compound, space group, case, functional, remark, result, expt.
Al2K2SeS3, Cm, -, DFT-r2SCAN, -, energy of formation -1.32 eV per atom, -
CrVN, P-31m, 2:2 superlattice, PET-OMat-S (machine-learned potential), -, volume 10.1 Å³ per atom, -
GeSeS, Pc, 1:1 superlattice, HSE06+D3, -, calculated band gap 2.77 eV, -
Cd2HgSe2Te, Imm2, -, DFT-r2SCAN, -, hole mass (harmonic mean over directions) 0.107 m_e, -
Al3CuAg2WMo, P4mm, 1:1 superlattice, DFT-PBEsol, -, volume 15.0 Å³ per atom, -
Mo2Fe3Co2Ni3, Pm, 1 + 1 superlattice, DFT-r2SCAN, doubtful, energy of formation 0.06 eV per atom, -
Sc2SeSF2, P4mm, 1:1 superlattice, TASK, -, hole mass (harmonic mean over directions) 0.521 m_e, -
AlSb, P63/mmc, -, DFT-HSE06, -, density of states within about 0.4 eV of the Fermi level 0.279 states/eV per atom, -
Pd2CaSiP, I4mm, -, SevenNet-l3i5 (machine-learned potential), -, energy of formation -0.86 eV per atom, -
chalcopyrite InCuS2, -, -, AM05, -, volume 21.2 Å³ per atom, volume = 21.04 Å³/atom (diffraction)
HgBeSi2As4, I-4, -, EV93, -, calculated band gap 1.24 eV, -
Cr3N, P6322, -, DFT-r2SCAN, -, energy of formation -0.05 eV per atom, -
TaHfS2Se2, Cm, -, r2SCAN+rVV10, -, density of states within about 0.4 eV of the Fermi level 0.361 states/eV per atom, -
In2S, Cmcm, -, DFT-r2SCAN, -, energy of formation -0.41 eV per atom, -
LaTa2Sn2, I4/mmm, -, DFT-PBEsol, -, energy of formation -0.27 eV per atom, -
D0a TiCu3, -, -, PET-OMAD-S (machine-learned potential), -, volume 12.4 Å³ per atom, -
Mn2NiPdAl4, Pmmm, 1 + 1 superlattice, DFT (LDA), -, energy of formation -0.48 eV per atom, -
CuAu-type InCuSe2, -, -, PBEsol+D3(BJ), -, energy of formation -0.33 eV per atom, InCuSe2 (I-42d): formation enthalpy = -200 kJ/mol
PbSnO2, P21/m, 4:4 superlattice, HSE12s, -, calculated band gap 0.37 eV, -
Ag2Pd2Rh2ZrHf, Pmmm, 1:1 superlattice, WC, -, density of states within about 0.4 eV of the Fermi level 0.327 states/eV per atom, -
VTiN2, R-3m, 1:1 superlattice, GFN1-xTB (tight binding), -, volume 8.4 Å³ per atom, -
TiZrHf2C2Si2, P1, 2:2 superlattice, DFT-r2SCAN, -, density of states within about 0.4 eV of the Fermi level 0.345 states/eV per atom, -
TiNiSi-type NiMnSi, -, -, optB88-vdW, -, density of states within about 0.4 eV of the Fermi level 0.528 states/eV per atom; spin polarisation near the Fermi level -42.39 %; largest spin moment on one atom 2.560 μB, -
rutile GeO2, P42/mnm, -, DFT-HSE06, doubtful: it includes the strain energy of another functional's geometry, energy of formation -1.75 eV per atom, "formation enthalpy = -580.1 kJ/mol, or -2.004 eV/atom (298.15 K)"
W3Cr, Immm, -, RPA@r2SCAN, -, energy of formation 0.07 eV per atom, -
La4Zn2Al, R-3m, -, HISS, -, volume 29.7 Å³ per atom, -
Pb2Cd2S3Se, R3m, -, DFT-PBEsol, -, energy of formation -0.52 eV per atom, -
LaFI2, -, isolated sheet, rev-vdW-DF2, -, ionization potential 6.59 eV, -
MoRuSi, Pnma, -, HISS, -, density of states within about 0.4 eV of the Fermi level 0.307 states/eV per atom, -
Si4N4SO, Cm, -, DFT-PBEsol, -, mean electron mass 0.75 electron masses, -
HfMn2P2, I4/mmm, -, DFT-r2SCAN, -, lattice constant a 3.817 Å; lattice constant c 8.813 Å; density 9.060 g/cm³; mean distance to the nearest neighbour 2.331 Å; mean distance from P to its 5 nearest neighbours 2.204 Å, -
AuNi2La2, Cmmm, -, PBEsol+DMFT, -, largest lasting moment of a d shell in the paramagnet 0.085 μB; largest instantaneous moment of a d shell 1.000 μB; mass enhancement of the quasiparticles 1.179, -